Task: estimate the PET-OMat-S (machine-learned potential) result for WSi2C3 (Imm2) (uniaxial strain ε = -0.75% along [001]) (remark: without LO-TO splitting).
Answer: maximum zone-center phonon frequency (no LO-TO splitting) 748 cm-1

In experiments on unstrained Gd2Si2O7 (P-1), the volume is 12.29 Å³/atom (diffraction).
Q: What does DFT-HSE06 give for Gd2Si2O7 (C2/m) ((100) plane strained biaxially by +1.5%)?
A: The cell volume per atom is 13.7 A^3/atom.